Calculated properties

Formula; Symmetry; Case; Method; Result; measured
WNi2P4 (0001) surface; P-6m2; spin polarisation off; r²SCAN; surface energy 1.01 J/m²; -
BiCo2SbS2; P21; (001) surface; RPBE; adsorption energy of H by RPBE 0.35 eV; -
K2ZrO2(O2); Cmcm; -; r²SCAN; formation energy -2.31 eV per atom; -
MnGe2O6; P42/mnm; -; r2SCAN+U+rVV10; magnetic moment 0.33 μB per atom; -
orthorhombic lanthanum gallate; -; -; r²SCAN; "binding energy of a hydrogen-like donor 12.03 meV; orbital radius of a hydrogen-like donor 22.2 Å; static permittivity that screens a point charge 26.9"; -
ZrFeSb (1 0 0) surface; F-43m; -; r²SCAN; work function 3.26 eV; -
Sc3Ni7B2; P6_3/mmc; -; r²SCAN; magnetic moment 0.00 μB per atom; -
ZrGaAlSi; I-4m2; -; r²SCAN; bulk modulus 116 GPa; -
barium disilicate (BaSi2O5); P2_1/c; (0 1 0) surface; r²SCAN; ionization energy 4.95 eV; -
SrYPd2; Pmmn; -; r²SCAN; formation energy -0.76 eV per atom; -
Si15C16P; Pm; -; r2SCANh; formation energy -0.22 eV per atom; -
Zr3N4; R-3m; -; PBEsol; formation energy -1.64 eV per atom; -
Ba2Bi2O5; P2_1/c; -; r2SCAN+rVV10; formation energy -2.16 eV per atom; -
alpha-lithium gallate; -; -; r2SCAN+rVV10; bulk modulus 145 GPa; -
barium sulfide (BaS); Cmcm; -; HSE06+D3; formation energy -2.34 eV per atom; BaS (NaCl type, Fm-3m): formation enthalpy -2.298 eV/atom (298 K)
FePO4; P-1; -; r2SCAN+U+rVV10; "density 3.40 g/cm³; energy above competing phases 14 meV/atom"; FePO4 (α, trigonal, P3121): density 3.02 g/cm³
(SF6)(F2); R-3; -; r2SCAN+rVV10; bulk modulus 9 GPa; -
Au4Ti11N8 (0001) surface; R-3m; -; r²SCAN; adsorption energy of whole H2O in r2SCAN -0.27 eV; -
Cs3Ta2As4O12Cl; P2_1/m; Ge_{As}; r2SCAN, against HSE06's band edges; "defect's donor level, below the conduction-band bottom 2.38 eV; defect's deepest level, from the nearer band edge 2.10 eV; defect's acceptor level, above the valence-band top 2.10 eV"; -
AgBiO3; Pnn2; -; r²SCAN; volume 15.3 Å³ per atom; AgBiO3 (R-3): volume 14.81 Å³/atom (diffraction)
half-Heusler ScRhTe; -; -; HSE06; calculated band gap 0.99 eV; -
ordered Ge0.5Si0.5O2; C222_1; -; r2SCANh; magnetic moment 0.00 μB per atom; -
Mo3Sb2O12 (0 1 0) surface; Pbcn; -; r²SCAN; surface energy 0.14 J/m²; -
LaMoSbO6; P-1; -; r²SCAN; "density 5.79 g/cm³; energy above competing phases 16 meV/atom; cohesive energy 5.71 eV/atom"; -